Simulation summary

MnFe3 (P-6m2), (11-20) surface, 4.9 Å film by LDA (remark: doubtful: it includes the strain energy of another functional's geometry) => surface energy per unit area 4.63 J/m^2
In<sub>2</sub>Al<sub>2</sub>SeS<sub>5</sub> (C2) by PET-MAD-S 1.6 (machine-learned potential) => atomic volume 20.3 Å³/atom
La, slab cut parallel to the (0001) plane, about 12 Å thick, with Sm for the outermost La by PBEsol => average DOS within approximately ±0.2 eV of the Fermi level 4.995 states/eV per atom, spin polarisation in the vicinity of the Fermi level 78.02 %, largest local spin magnetic moment μ<sub>spin</sub> 5.802 μ_B
alpha-GeSe (Pnma), 2D slab, 3 layers by rev-vdW-DF2 => electron affinity 3.82 eV [experimental value: GeSe (Pnma): electron affinity 4.27 eV (ionisation energy less the band gap)]
MnFeP2 (Pmn21), (010) surface, 15.5 Å film by PBEsol => average DOS within approximately ±0.2 eV of the Fermi level 0.749 states/eV per atom, spin polarisation in the vicinity of the Fermi level -31.14 %, largest local spin magnetic moment μ<sub>spin</sub> 1.799 μ_B
WMo<sub>6</sub> (C2/m) by PET-OMat-S (machine-learned potential) => G<sub>VRH</sub> 115.9 GPa, Young's modulus E in the Hill approximation 301.8 GPa
Be3ZnO4 (Amm2) by MACE-MPA-0 (machine-learned potential) => G<sub>VRH</sub> 72.37 GPa, Young's modulus E in the Hill approximation 188.3 GPa
wilkmanite (Ni<sub>3</sub>Se<sub>4</sub>), (110) surface, 10.4 Å film by PBE => work function Φ 5.05 eV